Simulation summary

compound  symmetry  case  method  remark  result  observed
ZrMoTeO8  #156  -  HSE06  -  calculated band gap 4.83 eV  -
MoSSe  #164  2D sheet, 1L  PET-OMat-S (machine-learned potential)  doubtful: it includes the strain energy of another functional's geometry  formation energy -0.78 eV per atom  -
TiAl  #164  vanadium at the Ti position, 1 out of 18  r2SCAN  doubtful: it includes the strain energy of another functional's geometry  substitution energy 0.52 eV  -
rocksalt CaSe (001) surface  -  t_film = 11.8 Å  HSE06@PBE  -  electron affinity 2.10 eV  CaSe (Fm-3m): electron affinity 2.32 eV (temperature dependence of conductivity and thermionic emission)
ordered AlSe0.75S0.25  #156  Si at the Al position (site 2 of 4), 1 out of 16  PBE0  -  calculated gap between filled and empty levels 0.000 eV  -
SnSi2Ge3  #156  Ga at the Sn position, 1 out of 4  PBEsol  -  substitution energy -0.36 eV  -
AgLiCl2 (10-10) surface  #166  t_film = 4.3 Å  HSE06@PBE  -  ionization energy 6.34 eV  -
Mo  -  (110)-oriented slab, ~9 Å thick, outermost Mo replaced by Fe  r2SCAN  -  calculated band gap 0.00 eV  -